Simulation summary

tulameenite (FePt2Cu) by HISS → calculated band gap 0.00 eV
rhombohedral La6CoO12 in #148 by HSE06 hybrid DFT → calculated band gap 1.36 eV
rhombohedral Pt3Se8 in #148 by HSE06 hybrid DFT → calculated band gap 0.00 eV
half-Heusler HfIrAs by WC → calculated band gap 0.00 eV
rhombohedral Ga2SeTe2 in #166 by HSE03 → calculated band gap 0.00 eV [experimental value: Ga2SeTe2 (defect zincblende with ordered vacancy planes, F-43m): band gap 1.22 eV (optical transmission and reflectance)]
SO2 in P21, at 3 GPa by r2SCAN+D3(BJ) → calculated band gap 2.19 eV
trigonal ordered LaPtSb0.5P0.5 in #156 by GGA-PBEsol → calculated band gap 0.00 eV
cubic KTaO3 in #221 by SCAN → calculated band gap 2.55 eV [experimental value: band gap 3.6 eV (n-type)]
monoclinic PSe2 in #5 by r2SCAN+D3(BJ) → calculated band gap 1.40 eV
HfCuRhIn in F-43m by r2SCAN meta-GGA → calculated band gap 0.00 eV
cubic Ca6HfO8 in #225 by WC → calculated band gap 4.06 eV
GaAlAs2 in Pmn21 by HSE06 hybrid DFT → calculated band gap 1.84 eV
Mg3HgTe4 in P-43m by HSE06 hybrid DFT → calculated band gap 1.95 eV
cubic Sr2RuH6 in #225, +3% biaxial strain in the (001) plane, other dimensions held by HSE06 hybrid DFT → calculated band gap 3.58 eV
monoclinic Cd2Si2As3N in #5 by GGA-PBEsol (remark: doubtful: the gap is so narrow that the bands may be crossed or inverted) → calculated band gap 0.02 eV
rhombohedral LaPO3 in #160, on the lattice of LaAsO3 by r2SCANh → calculated band gap 4.40 eV
tetragonal SrCa2Au3 in #123, on the lattice of SrCa2Zn3 by WC → calculated band gap 0.00 eV
Ba3In2As2P2 in C2 by HSE06 hybrid DFT → calculated band gap 1.60 eV
trigonal In2AlAsSb2 in #156, +2% biaxial strain in the (0001) plane by HSE06 hybrid DFT → calculated band gap 0.20 eV
monoclinic InGeS3 in #12, -3% biaxial strain in the (001) plane, other dimensions held by HSE06+D3(BJ) → calculated band gap 1.77 eV
ZrS2 in P63mc by rVV10 → calculated band gap 0.92 eV [experimental value: ZrS2 (phase not stated): band gap 1.7 eV (bulk)]
trigonal ZrSn2S2Se4 in #156, -2.4% uniaxial strain along [0001] by TASK → calculated band gap 1.26 eV
MgAg2SnSe3Te in Cm by r2SCAN+SOC → calculated band gap 0.31 eV
PtAu3 in Pmmm by r2SCAN-L → calculated band gap 0.00 eV